DFT results

monoclinic Rb2GeF2Cl4 (C2/m)
functional: r2SCAN0
computed E_gap: 5.87 eV

orthorhombic AuBa2 (Cmce)
functional: HSE06
computed E_gap: 0.00 eV

tetragonal Al2BP2As (I-4m2), +2% strain applied along the [100] axis
functional: LDA
computed E_gap: 0.53 eV

tetragonal InNdOSe2 (P4/nmm), under an applied pressure of 1.5 GPa
functional: HSE06
remark: doubtful
computed E_gap: 1.71 eV

wurtzite GaP (P63mc), at 1 GPa
functional: PBEsol
computed E_gap: 1.33 eV
lab value: GaP (P63mc): band gap 2.19 eV (nanostructure, film, 10 K, photoluminescence excitation)

rhombohedral HgCd4SSe4 (R3m), ε_biax = +1.6% in the (0001) plane, all other strains zero
functional: HSE06
computed E_gap: 0.90 eV

CuAlSe2 (P42/m)
functional: DD-r2SCANH
computed E_gap: 4.23 eV
lab value: CuAlSe2 (I-42d): band gap 2.65 eV

tetragonal PbMg2SiSb4 (I-4), under biaxial strain of -1.6% in the (001) plane
functional: HSE12
computed E_gap: 0.79 eV

trigonal Th2NPO (P3m1)
functional: r2SCAN
computed E_gap: 1.58 eV

AgAuSn (F-43m)
functional: r2SCAN-L
computed E_gap: 0.00 eV

orthorhombic Ag2Sr2AsPO8 (Amm2), +1% strain applied along the [010] axis
functional: LAK
computed E_gap: 2.28 eV

KNbS3 (Amm2)
functional: TASK
computed E_gap: 0.30 eV